Simulation summary

We ran DFT-HSE06 on monoclinic Zn2Cu4SiGeS8 [No. 6] and found that its ⟨d⟩ from the Zn site to its 4 NNs is 2.363 angstrom. We ran DFT-PBEsol on rhombohedral ZnCdLi2As2 [No. 160] and found that its E_f is -0.47 eV per atom. We ran r2SCAN-L on PtRhCuAl3 [Pmm2] (on the lattice of PtAgCuAl3) and found that its density of electronic states g(E) within roughly 0.2 eV on either side of the Fermi level is 0.479 states/eV per atom. When triclinic AgCaI5Br [No. 1] is calculated with DFT-PBEsol, the Debye characteristic temperature from elastic data is 110.5 K. We ran DFT-PBEsol on trigonal GaIn5N6 [No. 157] (remark: without LO-TO splitting) and found that its highest phonon wavenumber at q = 0 (without LO–TO splitting) is 606 cm-1. We ran r2SCAN+D3(BJ)-ATM on rhombohedral Sn2LiAgBr6 [No. 146] (on the lattice of NaLiSn2Br6) (remark: without LO-TO splitting) and found that its highest phonon wavenumber at q = 0 (without LO–TO splitting) is 215 cm-1. When hexagonal HgBaO2 [No. 194] is calculated with MACE-MPA-0 (machine-learned potential), the atomic volume is 24.8 Å³/atom. Experiment gives HgBaO2 (P6322) a volume of 20.59 Å³/atom (diffraction). We ran SevenNet-l3i5 (machine-learned potential) on tetragonal Ag2Mn [No. 129] (remark: not the ground state) and found that its atomic volume is 17.5 Å³/atom. We ran DFT-r2SCAN on trigonal Ge2As2Te5 [No. 164] (remark: doubtful: it includes the strain energy of another functional's geometry) and found that its E_f is 0.01 eV per atom. When hexagonal Cd5Au [No. 189] is calculated with DFT-HSE06 (remark: without LO-TO splitting), the highest phonon wavenumber at q = 0 (without LO–TO splitting) is 150 cm-1. When trigonal SrRb2O2 [No. 164] is calculated with DFT-PBEsol, the incompressibility is 10 GPa. We ran SevenNet-0 (machine-learned potential) on tetragonal AlCs2H5 [No. 123] and found that its C44 is 11.10 GPa, its Poisson's ratio (Voigt–Reuss–Hill average) is 0.205, its speed of sound (longitudinal, polycrystalline) is 3.148 km/s, its speed of sound (shear waves, polycrystal) is 1.919 km/s and its Debye characteristic temperature from elastic data is 228.6 K. We ran PET-OMat-S (machine-learned potential) on tetragonal B2CS [No. 122] and found that its incompressibility is 216 GPa. When tetragonal Al3NP2 [No. 115] (+3% uniaxial strain along [001]) is calculated with DFT-HSE06, the computed smallest valence-to-conduction band gap at the same k-point is 0.984 eV. When BaScZn4 [Pmmm] is calculated with DFT-PBEsol, the D_calc is 5.950 g/cc, the nearest-neighbor distance averaged over all atoms is 2.681 angstrom, the a is 3.293 angstrom, the b lattice parameter is 4.447 angstrom, the cell parameter along the c axis is 8.459 angstrom and the ⟨d⟩ from the Ba site to its 14 NNs is 3.351 angstrom. We ran SOGGA on tetragonal Pd3Co [No. 123] (-1% biaxial strain in the (001) plane) and found that its magnetic moment is 0.70 μB per atom. Experimentally, unstrained Pd3Co (phase not stated) has a saturation moment per atom of 0.85 μB (extrapolated to 0 K and infinite field, magnetic induction).